{"compound": "Mg4O7Zn3", "space_group": "R-3m, no. 166", "system": "uniaxial strain ∥ [1-100]: -1.5%", "method": "DFT-PBEsol", "calculated band gap [eV]": 1.90}
{"compound": "CoGeNiSi", "space_group": "P21, no. 4", "system": "biaxial ε_∥ = -1.5%, (010) plane", "method": "DFT-PBEsol", "calculated band gap [eV]": 0.00}
{"compound": "ordered Ge0.25Si0.75C", "space_group": "P3m1, no. 156", "method": "LAK", "calculated band gap [eV]": 2.76}
{"compound": "HfTi2MoN4", "space_group": "P3m1", "method": "LDA (VWN)", "calculated band gap [eV]": 0.00}
{"compound": "CN2Nb2Zr", "space_group": "I4/mmm, no. 139", "system": "biaxial ε_∥ = +1.5%, (110) plane", "method": "DFT-PBEsol", "calculated band gap [eV]": 0.00}
{"compound": "STeW", "space_group": "R3m, no. 160", "method": "HSEsol", "calculated band gap [eV]": 0.89}
{"compound": "In6As5Sb", "space_group": "P3m1", "system": "-1.5% biaxial strain in the (11-20) plane", "method": "RPBE", "calculated band gap [eV]": 0.00}
{"compound": "InLaPtSi2", "space_group": "Pmm2, no. 25", "method": "DFT (LDA)", "calculated band gap [eV]": 0.00}
{"compound": "ordered Sn0.125Si0.375Ge0.5", "space_group": "R3m, no. 160", "method": "GFN1-xTB (tight binding)", "remark": "doubtful: so small a gap may close between the k-points", "calculated band gap [eV]": 0.08}
{"compound": "silver thiophosphate", "space_group": "Pmn21, no. 31", "system": "biaxial ε_∥ = +3.6%, (001) plane", "method": "HSE06@PBE", "calculated band gap [eV]": 2.05, "measured": "unstrained Ag3PS4 (Pmn21): band gap = 2.43 eV (powder, diffuse reflectance)"}
{"compound": "Tl2ClI", "system": "sheet, +1.5% biaxial strain in its plane", "method": "HSE06@PBE", "calculated band gap [eV]": 2.95}
{"compound": "InF3", "space_group": "Pm-3m", "system": "-2.4% biaxial strain in the (001) plane", "method": "DFT (LDA)", "calculated band gap [eV]": 3.94, "measured": "unstrained InF3 (R-3c): band gap = 8.2 eV"}
{"compound": "GeLi8O6", "space_group": "P63cm, no. 185", "system": "uniaxial strain ∥ [1-100]: +1%", "method": "HSE06@PBE", "calculated band gap [eV]": 5.39}
{"compound": "willemite-II silicon nitride", "system": "under 4 GPa", "method": "PBE0@PBE", "calculated band gap [eV]": 6.27, "measured": "Si3N4 (amorphous) at ambient pressure: band gap = 5.0 eV (stoichiometric)"}
{"compound": "ordered AlSe0.5S0.5", "space_group": "P-6m2, no. 187", "method": "DFT (r2SCAN)", "calculated band gap [eV]": 1.60}
{"compound": "Al3PAs2", "space_group": "I-4m2", "system": "-0.75% uniaxial strain along [100]", "method": "HSE06@PBE", "calculated band gap [eV]": 2.09}
{"compound": "tetragonal perovskite barium titanate", "system": "uniaxial strain ∥ [100]: +1%", "method": "DFT (LDA)", "calculated band gap [eV]": 1.79, "measured": "unstrained BaTiO3 (P4mm): band gap = 3.4 eV"}
{"compound": "Se4SnZr", "space_group": "P-4m2, no. 115", "system": "under 1 GPa", "method": "DFT (LDA)", "calculated band gap [eV]": 0.00}
{"compound": "Hf3SnSe8", "space_group": "P-3m1", "method": "HSE06@PBE", "calculated band gap [eV]": 0.99}
{"compound": "MgTe", "space_group": "Fm-3m", "method": "GW (G0W0@PBEsol)", "calculated band gap [eV]": 1.20, "measured": "MgTe (F-43m): band gap = 3.6 eV"}
{"compound": "S2SeTe3Zn6", "space_group": "Cm, no. 8", "method": "BLYP", "calculated band gap [eV]": 1.10}
{"compound": "wurtzite lithium chloride", "system": "uniaxial strain ∥ [0001]: +0.8%", "method": "DFT-PBEsol", "calculated band gap [eV]": 5.76, "measured": "unstrained LiCl (phase not stated): band gap = 9.4 eV (minimum gap)"}
{"compound": "h-BN", "space_group": "P63/mmc", "system": "+1% biaxial strain in the (0001) plane", "method": "GW (G0W0@PBE)", "calculated band gap [eV]": 4.97, "measured": "unstrained BN (hexagonal, P63/mmc): band gap = 6.4 eV (approximate)"}
{"compound": "N11Si6Y3", "space_group": "P4bm, no. 100", "system": "biaxial ε_∥ = -0.5%, (001) plane", "method": "DFT-PBEsol", "calculated band gap [eV]": 3.03}
{"compound": "ordered W0.5Mo0.5Se2", "system": "2D form", "method": "hybrid DFT (HSE06)", "calculated band gap [eV]": 2.06}
{"compound": "4H-SiC", "space_group": "P63mc", "system": "started as P63mc (form 2)", "method": "vdW-DF-cx", "calculated band gap [eV]": 2.19, "measured": "band gap = 3.26 eV (4H, 300 K)"}
{"compound": "S2Se2SnTi", "space_group": "P3m1, no. 156", "system": "biaxial ε_∥ = +1%, (0001) plane", "method": "B3LYP", "remark": "doubtful: the step to a band edge, which was taken from another method's bands, may not hold here", "calculated band gap [eV]": 1.36}
{"compound": "ordered K0.5Na0.5H2N", "space_group": "Pm, no. 6", "system": "under 3 GPa", "method": "DFT (r2SCAN)", "calculated band gap [eV]": 2.94}
{"compound": "ordered Zn0.5Hg0.5I2", "space_group": "P-4m2, no. 115", "system": "+2.4% biaxial (001) strain at constant perpendicular cell length", "method": "HSE06@PBE", "calculated band gap [eV]": 2.45}
{"compound": "AlB3N4", "space_group": "Pmm2, no. 25", "system": "under 6 GPa", "method": "HSE06@PBE", "calculated band gap [eV]": 3.97}
{"compound": "PtNiSi2", "space_group": "Pmn21", "system": "-1% uniaxial strain along [100]", "method": "DFT-PBEsol", "calculated band gap [eV]": 0.00}
{"compound": "ordered Ge0.5Si0.5O2", "space_group": "P21/c, no. 14", "system": "uniaxial strain ∥ [001]: +2%", "method": "GW (G0W0@PBE)", "calculated band gap [eV]": 4.91}